| Formula | Symmetry | Case | Functional | Remark | Result | experiment |
|---|---|---|---|---|---|---|
| tetragonal AgI | P4/nmm | +3% biaxial strain in the (001) plane | PBE+D3(BJ) | without LO-TO splitting | maximum zone-center phonon frequency (no LO-TO splitting) 117 cm^-1 | AgI (P63mc): highest zone-centre phonon = 112 cm⁻¹ (nanostructure, Raman scattering) |
| half-Heusler MnPdSb | F-43m | spins ferromagnetic | AM05 | doubtful: it includes the strain energy of another functional's geometry | formation energy -0.10 eV atom⁻¹ | - |
| GaSe | - | freestanding sheet | PBE0@PBE | - | computed direct gap E_g,dir 3.811 eV | - |
| NiCu | No. 221 | - | BLYP | - | Fermi-surface average of v_F 2.195 10⁵ m/s; highest spin magnetic moment among all atomic sites 0.168 Bohr magnetons | - |
| alpha-ThSi2-type LaSi2 | No. 141 | +6.75% shear deformation between [110] and [001] | r2SCAN+D3(BJ) | - | DOS near E_F (about ±0.2 eV) 0.430 states/eV per atom | - |
| WS2 | - | freestanding sheet | PBE | - | hole effective mass m_h* harmonically averaged over directions 0.411 m₀ | - |
| TiMo3Se8 | P-6m2 | - | optB88-vdW | - | computed band gap E_g 0.00 eV | - |
| Rb2LiCo3F12 | No. 12 | - | r2SCAN | - | highest spin magnetic moment among all atomic sites 3.220 Bohr magnetons | - |
| SnGe2O6 | No. 5 | - | SevenNet-l3i5 (machine-learned potential) | - | bulk modulus B_0 30 GPa | - |
| GeSe | - | freestanding sheet | LDA | doubtful | conduction-band effective mass 0.12 m₀ | - |
| rh-In2O3 | - | - | HSE06@PBE | - | computed band gap E_g 2.40 eV | band gap = 3.0 eV (corundum type, approximate) |
| half-Heusler HfNiSn | F-43m | - | PET-OMat-S (machine-learned potential) | - | lowest q = 0 optical phonon frequency ν_opt (minus sign if imaginary) 167.3 cm^-1 | - |